Computed values

## ordered Hf₀.₂₅Zr₀.₇₅Se₂ (space group P-43m)
HSE06@PBE results
computed smallest direct gap: 1.528 eV

## BaCaTi2O6 (space group P4/mmm)
r²SCAN results
formation energy: -3.42 eV per atom

## ZrSi₅C₄Ge₂ (space group R3)
PBEsol results
formation energy: 0.05 eV per atom

## SnHfBaSrO₆ (space group P4/mmm)
HSE03 results
computed VBM–CBM gap: 3.15 eV

## cadmium mercury zinc sulfide (Cd₂HgZnS₄) (space group P3m1), (0001) plane strained biaxially by +1.6%, remaining dimensions unchanged
PBE+D3(BJ) results
electron effective mass: 0.09 mₑ

## ZrSi₃O₈ (space group Fmm2), uniaxial [001] strain of -2%
PET-MAD-S 1.6+D3(BJ) (machine-learned potential) results
mean atomic volume: 20.2 Å3/atom

## scandium gallium tin oxide (ScGaSnO₅) (space group P2/m)
LAK results
electron effective mass: 0.38 mₑ

## Ir-Co compound IrCo₅ (space group C2/m), uniaxial ε_[100] = +1.5%, ε_⊥ = 0
PBEsol results
density of states within about 0.2 eV of the Fermi energy: 1.356 states/eV per atom
spin polarisation near the Fermi level: -41.60 %
highest spin moment of any atom: 1.770 μB
applied uniaxial stress (σ > 0 for tension): 6.213 GPa

## gallium aluminum nitride (Ga₂AlN₃) (space group P3m1)
PBE0@PBE results
computed VBM–CBM gap: 4.07 eV
lab value: Ga2AlN3 (alloy, P63mc): band gap = 4.09 eV (film, photoluminescence peak)

## titanium monoaluminide (TiAl) (space group Cmmm)
PBEsol results
remark: doubtful: it relaxed to a cell whose proportions differ from the given one's by over 8%
mean atomic volume: 15.8 Å3/atom

## sinoite (disilicon dinitride oxide), under biaxial strain of +3.6% in the (010) plane
PBEsol results
lowest q = 0 optical phonon frequency ν_opt (minus sign if imaginary): 177.9 cm⁻¹
mean clamped-ion dielectric constant: 3.422
directionally averaged long-wavelength refractive index: 1.850
lab value: unstrained Si2N2O (sinoite, Cmc21): refractive index = 1.74 (at 589 nm, least principal value)

## Pd-Co-Sn compound Pd₅CoSn₂ (space group Pmm2), at a pressure of 2.5 GPa
PBE results
unit-cell edge length a: 4.603 Å
b-axis lattice constant: 5.714 Å
cell parameter along the c axis: 4.797 Å
calculated density: 10.90 g cm⁻³
average nearest-neighbour interatomic distance: 2.755 Å
mean distance between the palladium site and the 12 closest atoms: 2.820 Å